Task: estimate the hybrid DFT (HSE06) result for NaBeP (space group P4/nmm, No. 129).
Answer: calculated band gap 2.2 eV

Q: What does hybrid DFT (HSE06) give for the V_Ca^{0} defect in Ca2Zn2In (space group P4/mbm, No. 127) (30-atom supercell, referenced to the pure elements) (remark: doubtful: it includes the strain energy of another functional's geometry)?
A: The defect formation energy is 1.7 eV.

Task: estimate the DFT (r2SCAN) result for the (0001) facet of dibismuth triselenide (space group R-3c, No. 167) (6.5-Å-thick slab).
Answer: ionization energy 5.1 eV

Task: estimate the DFT (r2SCAN) result for the Cd_Ag defect in MgLaAg2 (space group P63/mmc, No. 194) (1 in every 16 substituted).
Answer: lattice constant a 4.874 Å, lattice constant c 9.399 Å, mean distance from the doped site to its 11 nearest neighbours 3.153 Å and change in volume per atom 0.586 %

Q: What does DFT (PBEsol) give for the O_N defect in LaPdGeN (space group P4/nmm, No. 129) (1 in every 8 substituted)?
A: The density of states within about 0.4 eV of the Fermi level is 0.387 states/eV per atom.

Q: What does DFT (PBEsol) give for the V_O^{0} defect in Sr6Sn2O (space group P21/c, No. 14) (simulation box of 36 atoms) (remark: doubtful: the moment doesn't fit the electron count, so bands are partly filled on this k-mesh)?
A: The net spin moment of the cell is 0.803 μB and the largest spin moment on one atom is 0.027 μB.

Task: estimate the r2SCAN+rVV10 result for the V_F^{0} defect in Ag2IrF6 (space group P-31m, No. 162) (simulation box of 27 atoms).
Answer: density of states within about 0.4 eV of the Fermi level 0.295 states/eV per atom, spin polarisation near the Fermi level -70.00 %, net spin moment of the cell 2 μB and largest spin moment on one atom 0.455 μB

Task: estimate the DFT (PBEsol) result for the (100) facet of Au5Ag4In2 (space group Pbam, No. 55) (10.5-Å-thick slab).
Answer: mean distance to the nearest neighbour 2.793 Å, distance between the film's outermost nuclei 10.41 Å and shortest distance between two atoms 2.752 Å

Q: What does HISS give for an atomically thin sheet of TiMo2S6 (space group Cm, No. 8) (thickness 1 layer)?
A: The electron affinity is 6.0 eV.

Task: estimate the DFT (PBEsol) result for the V_Y^{0} defect (site 1 of 3) in Y5HfN6 (space group C2/m, No. 12) (36-atom supercell, referenced to the pure elements).
Answer: defect formation energy 5.4 eV

Task: estimate the DFT-LDA result for the Ir_i^{0} defect in Sc6IrO12 (space group R-3, No. 148) (simulation box of 38 atoms).
Answer: net spin moment of the cell 1.006 μB and largest spin moment on one atom 0.438 μB

Q: What does LDA+U give for ilmenite NiTiO3 (space group R-3) (remark: not the ground state)?
A: The largest spin moment on one atom is 1.739 μB.
In experiments on NiTiO3 (R-3), the ordered moment is 2.25 μB (powder, for Ni, neutron diffraction).

Task: estimate the r2SCAN+rVV10 result for Nb2Mo3 (space group R-3m, No. 166).
Answer: energy of formation -0.1 eV/atom

Task: estimate the hybrid DFT (HSE06) result for the (11-20) facet of magnesium zirconium trioxide (space group R-3, No. 148) (8.0-Å-thick slab).
Answer: surface energy 1.6 J/m2

Q: What does rev-vdW-DF2 give for PbSn4STe4 (space group I4/mmm, No. 139)?
A: The elastic constant C33 is 106.4 GPa, the elastic constant C44 is 11.49 GPa and the Poisson's ratio (Hill average) is 0.261.

Q: What does DFT-LDA give for the (110) surface of TiRuRhZn (space group P4mm) (4.3 Å film) (remark: doubtful)?
A: The density of states within about 0.2 eV of the Fermi level is 1.258 states/eV per atom.

Q: What does DFT (PBEsol) give for the Zn_Pd defect in La5PdCu2 (space group Fmmm, No. 69) (1 in every 4 substituted)?
A: The substitution energy is 1.0 eV.

Task: estimate the DFT (r2SCAN) result for CrCo2 (space group Cmcm, No. 63).
Answer: bulk modulus 292 GPa

Q: What does DFT (PBEsol) give for the Mg_In^{0} defect (next to 12 In) in MgIn7 (space group Fm-3m, No. 225) (32-atom supercell, Mg-rich conditions)?
A: The defect formation energy is -0.3 eV.

Task: estimate the DFT (PBEsol) result for the Lu_Mg defect in geikielite (magnesium titanium trioxide) (1 in every 8 substituted).
Answer: substitution energy -0.7 eV

Q: What does hybrid DFT (HSE06) give for the (100) facet of Ba5O4 (space group I4/m, No. 87) (8.7-Å-thick slab)?
A: The density of states within about 0.2 eV of the Fermi level is 0.352 states/eV per atom.

Q: What does hybrid DFT (HSE06) give for Cs3AlGa2Bi3H3 (space group R3, No. 146)?
A: The volume is 30 Å³/atom.

Task: estimate the DFT (PBEsol) result for the Ti_Mo defect (site 1 of 2) in gamma'-molybdenum monocarbide (space group P63/mmc, No. 194) (1 in every 16 substituted).
Answer: substitution energy 0.4 eV

Task: estimate the hybrid DFT (HSE06) result for In3Al3P2As4 (space group C222, No. 21) (remark: doubtful: it includes the strain energy of another functional's geometry).
Answer: energy of formation -0.5 eV/atom

Q: What does HISS give for a (110) film of Y4AgAl3 (about 10 Å thick, with In for the outermost Al)?
A: The work function is 3.5 eV.

Q: What does hybrid DFT (HSE06) give for a (001)-cut slab of FeCo6Ni2 (≈10-Å-thick layer with the outermost Co substituted by Pd, indices in the ordered crystal's lattice basis) (remark: doubtful)?
A: The work function is 4.4 eV.

Q: What does DFT (PBEsol) give for the Pt_Pd defect in YPd2Si2 (space group I4/mmm, No. 139) (5.56% Pt doping)?
A: The density of states within about 0.4 eV of the Fermi level is 0.495 states/eV per atom.

Q: What does BLYP give for the (11-20) facet of CaMgAu2 (space group R-3m, No. 166) (4.7-Å-thick slab)?
A: The density of states within about 0.2 eV of the Fermi level is 0.399 states/eV per atom.

Q: What does hybrid DFT (HSE06) give for the (010) facet of ordered MgS0.2Se0.8 (space group Immm, No. 71) (8.1-Å-thick slab)?
A: The surface energy is 0.4 J/m2.

Q: What does DFT (r2SCAN) give for the (100) facet of Y2Pd2Au (space group P4/mbm, No. 127) (3.7-Å-thick slab)?
A: The mean distance to the nearest neighbour is 2.805 Å, the distance between the film's outermost nuclei is 2.272 Å and the shortest distance between two atoms is 2.755 Å.

Q: What does DFT (PBEsol) give for In substituting for Sn (next to 3 Ge and 1 Sn) in Sn3Ge3Si2 (space group Pm) (1 in 12)?
A: The substitution energy is 0.3 eV.

Task: estimate the hybrid DFT (HSE06) result for a (110) film of Pd2AgGa (about 8 Å thick, with Li for the outermost Ag).
Answer: calculated band gap 0.0 eV